Computed values

| Crystal | Space group | Case | Theory | Remark | Result | experiment |
|---|---|---|---|---|---|---|
| orthorhombic Al$_{2}$Se$_{3}$ (dialuminum triselenide) | Pna2$_{1}$ | +0.8% uniaxial strain parallel to [100] | TPSSh | - | calculated band gap 1.8 eV | unstrained Al2Se3 (α): band gap = 3.1 eV |
| MgPd4Zn4 | I4/mmm | - | vdW-DF2 | doubtful: it includes the strain energy of another functional's geometry | formation energy -0.3 eV per atom | - |
| full-Heusler TiRu$_{2}$Si | - | - | LAK | - | calculated band gap 0.3 eV | band gap = 0.24 eV (polycrystal) |
| TiNbAl6 | Cmme | at 2 GPa | r²SCAN | - | mean density of states in a window of roughly ±0.4 eV centred on E$_{F}$ 0.285 states/eV per atom | - |
| Mn4FeNi3 | Pmmm | +2% uniaxial strain along [010] | SevenNet-0 (machine-learned potential) | - | mean atomic volume 12 Å³/atom | - |
| tetragonal Bi2 Mn1 Sr1 | I$\bar{4}$m2 | under an applied pressure of 1.5 GPa | HISS | - | largest local spin magnetic moment μ$_{spin}$ 4.402 μ_B | Bi2 Mn1 Sr1 (I4/mmm) at ambient pressure: ordered moment = 3.75 μB (single crystal, for Mn, 10 K, single-crystal neutron diffraction) |
| rhombohedral C3 Cr5 Ga2 | R$\bar{3}$m | - | PET-OMat-S (machine-learned potential) | - | shear modulus (VRH average) 111.1 GPa; E$_{VRH}$ 274.1 GPa; C$_{11}$ 305.0 GPa; C$_{12}$ 84.40 GPa; C$_{13}$ 114.2 GPa; C$_{33}$ 308.1 GPa | - |
| monoclinic CuNb$_{2}$O$_{6}$ (copper(II) niobate) | C2/m | - | PET-OMat-S (machine-learned potential) | not the ground state | mean atomic volume 13 Å³/atom | CuNb2O6 (Pbcn): volume = 11.26 Å³/atom (diffraction) |
| orthorhombic Cd2 Fe1 Hg1 Te4 | Pmm2 | +2.25% uniaxial strain parallel to [010] | PBEsol | - | largest local spin magnetic moment μ$_{spin}$ 3.078 μ_B; total energy per atom referenced to zero strain 2.115 meV per atom; σ (uniaxial, tension positive) 0.937 GPa | - |
| orthorhombic Fe1 Li1 Mg1 O3 | Imm2 | +1.5% strain along [001], no Poisson relaxation | r²SCAN | - | conduction-band effective mass 3.42 m0 | - |
| tetragonal Br1 La1 O2 Pb1 | I4mm | - | r²SCAN | - | C$_{13}$ 16.67 GPa; C$_{33}$ 26.35 GPa; C$_{44}$ 14.90 GPa; Poisson's ratio (Voigt–Reuss–Hill average) 0.233; polycrystalline longitudinal sound velocity 3.032 km s⁻¹; speed of sound (shear waves, polycrystal) 1.789 km s⁻¹ | - |
| orthorhombic Ge1 Se2 Sn2 Te1 | Fmm2 | - | OFR2 | - | calculated band gap 0.3 eV | - |
| ZrScC4 | P6/mmm | - | PBEsol | - | C$_{33}$ 312.2 GPa; C$_{44}$ 146.4 GPa; Poisson's ratio (Voigt–Reuss–Hill average) 0.356; polycrystalline longitudinal sound velocity 7.978 km s⁻¹; speed of sound (shear waves, polycrystal) 3.772 km s⁻¹; elastic Debye temperature θ$_{D}$ 617.7 K | - |
| triclinic O14 P5 Sb3 | P$\bar{1}$ | - | HSE06 | - | calculated smallest valence-to-conduction band gap at the same k-point 3.913 eV | - |
| trigonal InSeBr (indium selenobromide) | P3m1 | - | MS2 | doubtful | hole effective mass (harmonic mean over directions) 0.510 m0 | - |
| monoclinic Ag1 Au1 In3 | P2/m | - | PBEsol | - | formation energy -0.1 eV per atom | - |